First-principles data

Rb3CsAs4O8 in Pm, #6 was studied in PBE+D3(BJ) (remark: doubtful: the k-points may have missed a band edge, or a crossing of bands), where its calculated band gap equals 3.65 eV. scandium aluminate in R-3c, #167 was studied in revPBE, where its calculated band gap equals 3.95 eV. Within PBE+D3(BJ), a 2D form of arsenic selenide in C2/m, #12 (3 layers) is found to have a calculated band gap of 0.69 eV. When bulk As2Se3 (amorphous) is measured, the optical gap is 1.76 eV (298 K, Tauc gap). silicon carbide in R-3m, #166 was studied in hybrid DFT (HSE06), where its calculated band gap equals 1.16 eV. When SiC (8-layer polytype, P63mc) is measured, the band gap is 2.8 eV (optical). A slab model of the (10-10) surface of cadmium telluride (about 12 Å thick, with S for the outermost Te) was studied in DFT-PBEsol, where its calculated band gap equals 1.02 eV. W3TaCN3 in P4mm, #99 was studied in DFT-PBE, where its calculated band gap equals 0.00 eV. Within DFT-PBE, SnGeSb2Te2Se3 in Cm, #8 is found to have a calculated band gap of 0.00 eV. GaInN2 in P3m1, #156 was studied in AM05, where its calculated band gap equals 0.41 eV. When In0.5Ga0.5N (alloy, wurtzite, P63mc) is measured, the band gap is 1.75 eV (film, 295 K, optical absorption).